First-principles data

orthorhombic Cu1 La1 Se2 (Pmma), keeping the LaCuS$_2$ lattice | r²SCAN | lowest optical phonon at the zone centre (negative if imaginary) 12.60 cm⁻¹
tetragonal Au2 Pt1 Zn1 (P4mm), keeping the NiAu$_2$Zn lattice | r2SCAN+rVV10 | calculated band gap 0.00 eV
hexagonal Ag3 Cu1 Ti2 (P$\bar{6}$m2) | GGA-PBEsol | volume 15.6 Å³ per atom
rhombohedral Cr1 Cu1 Si2 Te6 (R3) | rVV10 | density of states within about 0.4 eV of the Fermi level 0.514 states/eV per atom | spin polarisation near the Fermi level 1.99 % | highest zone-centre vibration of the computed cell 454.9 cm⁻¹ | largest spin moment on one atom 2.947 μB | energy of mixing from CrSiTe3 and CuSiTe3 in the R-3 structure 12.00 meV/atom
tetragonal Pd1 Ta1 (P4/mmm) | PBEsol+DMFT | largest lasting moment of a d shell in the paramagnet 0.020 μB | largest instantaneous moment of a d shell 0.826 μB | mass enhancement of the quasiparticles 1.012
trigonal C2 Nb1 Ta1 V2 (P3m1) | TPSS | volume 12.5 Å³ per atom
hexagonal chromium(II) selenide (P6$_3$/mmc) | r²SCAN | volume 19.3 Å³ per atom [measured: volume = 17.69 Å³/atom (diffraction)]
2H-molybdenum ditelluride, uniaxially strained by -1% along [0001] | HSE06 | calculated band gap 1.14 eV [measured: unstrained MoTe2 (P63/mmc): band gap = 1.0 eV (indirect, bulk)]
LuHAt2 (P63/mmc), at 4 GPa | r2SCAN+D3(BJ)-ATM | volume 24.6 Å³ per atom
cubic lithium thioantimonate (P$\bar{4}$3m), (001) biaxial strain, ε = -0.5% | r2SCAN+SOC | volume 21.6 Å³ per atom
tetragonal Al1 Mg1 Rh2 (P4/mmm) | MACE-MPA-0 (machine-learned potential) (remark: without LO-TO splitting) | highest zone-center phonon frequency 325 cm⁻¹
Mg2CuZnO4 (Pmm2) | SG4 | density of states within about 0.2 eV of the Fermi level 0.103 states/eV per atom
orthorhombic Al2 In1 N1 P2 (Imm2), 2 GPa | r²SCAN (remark: without LO-TO splitting) | highest zone-center phonon frequency 738 cm⁻¹
monoclinic Hg5 S2 Se1 Te2 (C2/m), keeping the Sn$_5$S$_2$SeTe$_2$ lattice | GGA-PBEsol | lowest optical phonon at the zone centre (negative if imaginary) -74.43 cm⁻¹
hexagonal C2 N3 Nb3 Ta2 (P$\bar{6}$m2) | r2SCAN+D3(BJ) | density of states within about 0.2 eV of the Fermi level 0.403 states/eV per atom
tetragonal Co2 Sb2 Ta1 V1 (P$\bar{4}$m2) | r²SCAN | volume 17.1 Å³ per atom
orthorhombic P1 Ta1 Ti1 (Pmmn) | MACE-MPA-0 (machine-learned potential) (remark: doubtful: it relaxed to a cell whose proportions differ from the given one's by over 8%) | formation energy -0.75 eV per atom
hexagonal Co1 Ni2 Zn3 Zr3 (P$\bar{6}$2m) | GGA-PBEsol | bulk modulus 148 GPa
Mo4Rh3Pt (Cmm2) | HSE06 | formation energy -0.28 eV per atom
rhombohedral Au1 Br1 Rb2 (R$\bar{3}$m) | SG4 | mean electron effective mass 0.40 electron masses
TiTaAl2 (Cmmm) | r²SCAN | transverse speed of sound in a polycrystal 3.310 km/s | elastic Debye temperature 432.7 K
triclinic B1 Ba1 Se3 (P1), keeping the BaBS$_3$ lattice | GGA-PBEsol (remark: without LO-TO splitting) | highest zone-center phonon frequency 841 cm⁻¹
TiNbNi2Zn2 (P-3m1), at 5 GPa | HSE06 | lowest optical phonon at the zone centre (negative if imaginary) 100.6 cm⁻¹
tetragonal Al3 Co2 Ti1 (P4/mmm) | r²SCAN | resistivity at 300 K 14.0 μΩ cm